First-principles data

Q: What does rev-vdW-DF2 give for WZr<sub>2</sub>SnS<sub>8</sub> (tungsten zirconium tin sulfide) in Pm (at 4 gigapascals)?
A: The density of states within about 0.4 eV of the Fermi level is 0.252 states/eV per atom.

Q: What does DFT-PBE give for a free-standing 2D crystal of WZrS<sub>4</sub> (tungsten zirconium sulfide) (uniaxially strained in-plane by +1%, normal to a shortest lattice vector)?
A: The work function is 6.06 eV.

Task: estimate the DFT-r2SCAN result for NaMn2InTe4 in I-42m (+3% uniaxial strain along [110]).
Answer: mean electron mass 0.73 electron masses

Task: estimate the DFT-PBEsol result for Al<sub>8</sub>P<sub>3</sub>NAs<sub>4</sub> in R3m (remark: doubtful: the result may have an error that comes from the set-up or the analysis).
Answer: mean distance from the Al site to its first shell of neighbours 2.305 Å

Q: What does RPBE give for the Ti-V-Cu compound Ti<sub>2</sub>VCu<sub>3</sub> in P3m1 (at 15 gigapascals)?
A: The density of states within about 0.2 eV of the Fermi level is 0.827 states/eV per atom.

Task: estimate the DFT-PBE result for TaSi<sub>3</sub>C<sub>4</sub> in P3m1.
Answer: density of states within about 0.4 eV of the Fermi level 0.150 states/eV per atom

Q: What does DFT-PBE give for HfSn<sub>3</sub>O<sub>8</sub> (hafnium tin oxide) in Pmmm?
A: The calculated band gap is 0.97 eV.

Q: What does DFT-r2SCAN give for V<sub>2</sub>S<sub>5</sub> (vanadium sulfide) in Cmmm (remark: doubtful: it includes the strain energy of another functional's geometry)?
A: The energy of formation is -0.54 eV per atom.

As measured, ZnSe (F-43m) has a band gap of 2.69 eV (free-exciton photoluminescence at room temperature).
Task: estimate the DFT-PBE result for sphalerite ZnSe.
Answer: calculated band gap 1.17 eV

Q: What does LDA+U give for MnFeC<sub>2</sub>O<sub>6</sub> in R-3?
A: The net moment is 0.10 μB per atom.

Q: What does PET-MAD-S 1.6 (machine-learned potential) give for RbPbI<sub>2</sub>Br in Pmmm (at 2 gigapascals)?
A: The volume is 40.4 Å³ per atom.

Q: What does LAK give for PbSi<sub>3</sub>C<sub>2</sub>Ge<sub>2</sub> in Cm (remark: doubtful: it includes the strain energy of another functional's geometry)?
A: The energy of formation is 0.44 eV per atom.

Q: What does PET-MAD-S 1.6 (machine-learned potential) give for ZrTaTi<sub>2</sub>Si<sub>4</sub> (zirconium tantalum titanium silicide) in Pmmm?
A: The energy of formation is -0.43 eV per atom.

Q: What does DFT-PBEsol give for CuPt-ordered InAs<sub>0.5</sub>Sb<sub>0.5</sub> in R3m ((11-20) plane strained biaxially by -0.8%)?
A: The energy relative to the unstrained cell is 1.147 meV/atom and the mean in-plane stress, positive in tension is -0.732 GPa.

In experiments on HfO2 (phase not stated), the band gap is 6.0 eV (gate dielectric).
Task: estimate the HSE06@PBE result for OI-HfO<sub>2</sub>.
Answer: calculated band gap 5.86 eV

As measured, unstrained FeAl2O4 (Fd-3m) has a volume of 9.69 Å³/atom (diffraction).
Task: estimate the DFT-PBEsol result for FeAl2O4 in Fd-3m (+0.75% biaxial strain in the (001) plane).
Answer: volume 9.6 Å³ per atom

Task: estimate the PET-OMAD-S (machine-learned potential) result for CdHgZn2S4 in P3m1 (+3% biaxial strain in the (0001) plane, other dimensions held).
Answer: energy relative to the unstrained cell 16.69 meV/atom and mean in-plane stress, positive in tension 3.792 GPa

Task: estimate the DFT-PBEsol result for In<sub>2</sub>NP in P3m1.
Answer: lattice constant a 3.818 Å, lattice constant c 6.378 Å, density 5.663 g/cm³, mean distance to the nearest neighbour 2.266 Å, shortest distance from In to its first shell of neighbours 2.164 Å and longest distance from In to its first shell of neighbours 2.550 Å

Task: estimate the optB88-vdW result for half-Heusler TiCoSb.
Answer: volume 17.0 Å³ per atom

Q: What does DFT-PBEsol give for Fe2BiAlO6 in R3 (+3% [0001] uniaxial strain)?
A: The hole mass (harmonic mean over directions) is 1.751 m_e, the largest spin moment on one atom is 3.653 μB, the energy relative to the unstrained cell is 4.184 meV/atom and the uniaxial stress, positive in tension is 4.282 GPa.

Task: estimate the SevenNet-l3i5 (machine-learned potential) result for HfSiC<sub>2</sub> in P3m1.
Answer: lowest optical phonon at the zone centre (negative if imaginary) 31.97 cm⁻¹

Q: What does PET-OMat-S (machine-learned potential) give for TiTa<sub>2</sub>Nb<sub>2</sub>N<sub>5</sub> (titanium tantalum niobium nitride) in R-3m?
A: The volume is 10.7 Å³ per atom.

Q: What does DFT-PBEsol give for CuAu-ordered GaAs<sub>0.5</sub>P<sub>0.5</sub>?
A: The lowest optical phonon at the zone centre (negative if imaginary) is 82.70 cm⁻¹.

Q: What does PET-MAD-S 1.6 (machine-learned potential) give for In<sub>8</sub>N<sub>5</sub>Sb<sub>3</sub> in Pm?
A: The lowest optical phonon at the zone centre (negative if imaginary) is 38.68 cm⁻¹.